Calculations on RbLi₂As in R3̄m with HSE06 yield a calculated band gap of 1.02 eV.

With HSE06, we obtain for CaAg₂SiS₄ in I222 a calculated band gap of 1.47 eV.

With HSEsol, we obtain for orthorhombic tin(II) sulfide in Pnma a calculated band gap of 1.33 eV. When it is measured, the band gap is 1.09 eV (orthorhombic, 300 K).

Calculations on Ca₂La₄Pd₅Pt in I4/mmm with HSE06 yield a calculated band gap of 0.00 eV.

With HSE03, we obtain for CoCu₂Ni in C2/m a calculated band gap of 0.00 eV.

Calculations on TiAs in P-6m2 (-1% biaxial strain in the (0001) plane) with HSE06 yield a calculated band gap of 0.00 eV. Experiment gives unstrained TiAs (P63/mmc) a band gap of 0 eV (metallic, no gap).

Calculations on GdCuOSe in P4/nmm (under uniaxial strain of +0.75% in the [100] direction) with PBEsol+SOC yield a calculated band gap of 0.91 eV.

With HSE06, we obtain for GaAl3N4 in C2/m (at 4 GPa) a calculated band gap of 4.76 eV. When Al0.75Ga0.25N (alloy, wurtzite, P63mc) is measured, the band gap is 5.25 eV (film, 300 K, deep-UV photoluminescence).

With r2SCAN+SOC, we obtain for Zr₄CN in I4̄m2 a calculated band gap of 0.00 eV.

Calculations on AuIn₃As₂Te₂ in P4̄m2 ([110]–[001] shear strain: +2.25%) with LC-ωPBE yield a calculated band gap of 4.27 eV.

With HSE06, we obtain for La2Zr2BiPb in Imma a calculated band gap of 0.00 eV.

Calculations on Cd₃PBr₂Cl in Pm with sX-LDA yield a calculated band gap of 1.66 eV.

Calculations on InGaAlAs3 in C2221 with r2SCAN+D4 yield a calculated band gap of 1.10 eV.

With r2SCAN+D3(BJ), we obtain for HgSbP in Cm (+1.6% axial strain along [010] at fixed cross-section) a calculated band gap of 0.00 eV.

Calculations on W₂Ti₂Si₃Ge in Pm with r2SCAN+SOC yield a calculated band gap of 0.00 eV.

With HISS, we obtain for InNbCu4 in F-43m a calculated band gap of 0.00 eV.

Calculations on Cu₂InGaS₄ in I4̄ (under uniaxial strain of -0.75% in the [110] direction) with r2SCAN yield a calculated band gap of 0.81 eV.

With WC, we obtain for ordered Hf₀.₅Zr₀.₅Pd₂ in F4̄3m a calculated band gap of 0.00 eV.

Calculations on Ru₃Al₂Si in P4/mmm (constrained to the Co₃Al₂Si lattice) with HSE12 yield a calculated band gap of 0.00 eV.

With r2SCAN+D3(BJ)-ATM, we obtain for Cd₅HgSe₂Te₄ in C2 a calculated band gap of 0.76 eV.

Calculations on YGaF6 in R-3 with HSE06 yield a calculated band gap of 9.23 eV.

With HSE06, we obtain for Na2KPS4 in I-42m a calculated band gap of 3.76 eV.

Calculations on BiIn₃S₂Te₄ in R3m with HISS yield a calculated band gap of 0.29 eV.

With AM05, we obtain for trirutile MgBi₂O₆ (under biaxial strain of -1% in the (001) plane) (remark: doubtful: the k-points may have missed a band edge, or a crossing of bands) a calculated band gap of 0.18 eV. In experiments on unstrained MgBi2O6 (trirutile, P42/mnm), the band gap is 1.66 eV (powder, UV-Vis diffuse reflectance).